crystal & symmetry & functional & bulk elastic modulus [GPa] & experimental value \\
\hline
LiCu2Si & Fm-3m & PBEsol & 120 & - \\
Pt$_{3}$SeS$_{2}$ & No. 15 & r2SCAN & 133 & - \\
Pt$_{5}$Te$_{6}$ & No. 163 & r2SCAN+D4 & 107 & - \\
ordered Sn$_{0.3}$Ge$_{0.5}$Si$_{0.2}$O$_{2}$ & No. 3 & r2SCAN & 235 & - \\
rock-salt lutetium monotelluride & No. 225 & r2SCAN+rVV10 & 75 & - \\
Sr4CdSi7 & C2 & r2SCAN & 55 & - \\
copper manganese arsenide & No. 62 & r2SCAN & 94 & - \\
W$_{4}$B$_{3}$ & No. 12 & r2SCAN & 331 & - \\
silver metaborate & No. 9 & r2SCAN & 25 & - \\
thulium sesquitelluride & No. 70 & r2SCAN+rVV10 & 38 & - \\
V$_{5}$SiC$_{2}$ & No. 140 & r2SCAN & 255 & - \\
KInSnP$_{2}$ & No. 160 & r2SCAN & 37 & - \\
gadolinium titanium niobate & No. 33 & r2SCAN & 185 & - \\
galaxite (manganese(II) aluminate) & - & r2SCAN+U & 199 & bulk modulus = 200 GPa (single crystal, Brillouin scattering) \\
TiVC$_{2}$ & No. 166 & PBEsol & 299 & - \\
Rh$_{4}$NbV$_{3}$O$_{16}$ & No. 1 & r2SCAN+U & 196 & - \\
MnFe2O5 & C2/c & r2SCAN+U & 205 & - \\
Ir$_{2}$Pt$_{6}$BeSi$_{3}$ & No. 65 & r2SCAN & 241 & - \\
MgZnSe2 & R3m & r2SCAN+rVV10 & 58 & - \\
Pb2SeS & R-3m & r2SCAN+rVV10 & 57 & - \\
BaPbHf$_{2}$(BO$_{3}$)$_{4}$ & No. 167 & r2SCAN & 108 & - \\
MgMnTi3O8 & R3m & r2SCAN+U & 141 & - \\
Y$_{4}$Mg$_{3}$In$_{14}$Sn$_{3}$N$_{24}$ & No. 8 & r2SCAN & 138 & - \\
MgMnO3 & R-3 & r2SCAN+U & 182 & - \\